{"formula": "InGa2BN4", "sg": "P3m1", "xc": "GGA-PBEsol", "atomic volume [Å³ per atom]": 11.0}
{"formula": "BiSbTe₃", "sg": "R3̄m, rhombohedral", "case": "R-3m order with 33% unlike pairs", "xc": "SevenNet-0+D3(BJ) (machine-learned potential)", "atomic volume [Å³ per atom]": 32.4}
{"formula": "Ge11Sn", "sg": "Cm", "xc": "SevenNet-0 (machine-learned potential)", "atomic volume [Å³ per atom]": 24.8}
{"formula": "TaTe2", "sg": "R-3m", "xc": "PBE+D3(BJ)", "atomic volume [Å³ per atom]": 25.9, "measured": "TaTe2 (C2/m): volume = 26.32 Å³/atom (diffraction)"}
{"formula": "B₂C₃Th₃", "sg": "P2/m, monoclinic", "case": "+1% uniaxial strain along [001]", "xc": "r²SCAN", "atomic volume [Å³ per atom]": 16.3}
{"formula": "gamma-titanium aluminide", "xc": "GGA-PBE", "atomic volume [Å³ per atom]": 16.2}
{"formula": "NaSbF₆ (sodium hexafluoroantimonate(V))", "sg": "Fm3̄m, cubic", "xc": "LDA", "atomic volume [Å³ per atom]": 16.9, "measured": "volume = 17.13 Å³/atom (diffraction)"}
{"formula": "Ag₆Se₅Te", "sg": "P3m1, trigonal", "case": "-4.5% biaxial strain in the (0001) plane", "xc": "GGA-PBE", "atomic volume [Å³ per atom]": 25.5}
{"formula": "BrC₂Y₃", "sg": "P3̄m1, trigonal", "case": "+0.75% biaxial strain in the (0001) plane", "xc": "PET-OMat-S (machine-learned potential)", "atomic volume [Å³ per atom]": 20.0}
{"formula": "ordered Ge₁.₅Si₁.₅N₄", "sg": "R3, rhombohedral", "case": "-0.8% biaxial strain in the (0001) plane", "xc": "LDA", "atomic volume [Å³ per atom]": 10.2}
{"formula": "ordered Si₀.₃₇₅Ge₀.₆₂₅", "sg": "Cm, monoclinic", "xc": "GFN1-xTB (tight binding)", "atomic volume [Å³ per atom]": 23.4}
{"formula": "HfMoN₂", "sg": "P6̄m2, hexagonal", "xc": "GGA-PBEsol", "atomic volume [Å³ per atom]": 10.5}
{"formula": "Co4NiSi10", "sg": "C2/m", "xc": "GGA-PBE", "atomic volume [Å³ per atom]": 12.9}
{"formula": "Ge₂MgO₅", "sg": "Cmcm, orthorhombic", "xc": "GGA-PBE", "atomic volume [Å³ per atom]": 11.0}
{"formula": "O₂PbSn", "sg": "P4mm, tetragonal", "case": "+1% uniaxial strain along [110]", "xc": "LDA", "atomic volume [Å³ per atom]": 18.1}
{"formula": "CuLaSTe", "sg": "P2₁/c, monoclinic", "case": "-1.5% biaxial strain in the (010) plane", "xc": "CHGNet 0.3.0 (machine-learned potential)", "atomic volume [Å³ per atom]": 23.7, "measured": "unstrained CuLaSTe (P21/c): volume = 23.46 Å³/atom (153 K, diffraction)"}
{"formula": "LaYB4C4", "sg": "P4/m", "xc": "GGA-PBEsol", "atomic volume [Å³ per atom]": 10.7}
{"formula": "Ag2Cu2Al", "sg": "R3m", "case": "-1.6% biaxial strain in the (0001) plane", "xc": "PET-OMAD-S (machine-learned potential)", "atomic volume [Å³ per atom]": 14.2}
{"formula": "ordered PbSe₀.₅Te₀.₅", "sg": "P4̄m2, tetragonal", "xc": "PET-OMat-S (machine-learned potential)", "atomic volume [Å³ per atom]": 44.9}
{"formula": "AlFe₂Mn", "sg": "I4/mmm, tetragonal", "case": "at 6 GPa", "xc": "PET-OMat-S (machine-learned potential)", "atomic volume [Å³ per atom]": 11.2}
{"formula": "Sc₂Se₃ (scandium(III) selenide)", "sg": "R3̄m, rhombohedral", "xc": "MACE-MPA-0+D3(BJ) (machine-learned potential)", "atomic volume [Å³ per atom]": 23.0}
{"formula": "ScLuS3", "sg": "R-3c", "xc": "GGA-PBEsol", "atomic volume [Å³ per atom]": 22.7}
{"formula": "ordered Ba₀.₅Sr₀.₅RuO₃", "sg": "Amm2, orthorhombic", "case": "-0.5% uniaxial strain along [001]", "xc": "vdW-DF-cx", "atomic volume [Å³ per atom]": 12.6}
{"formula": "B1 silicon carbide", "xc": "GGA-PBE", "atomic volume [Å³ per atom]": 8.3, "measured": "SiC (51-layer polytype, R3m): volume = 10.34 Å³/atom (diffraction)"}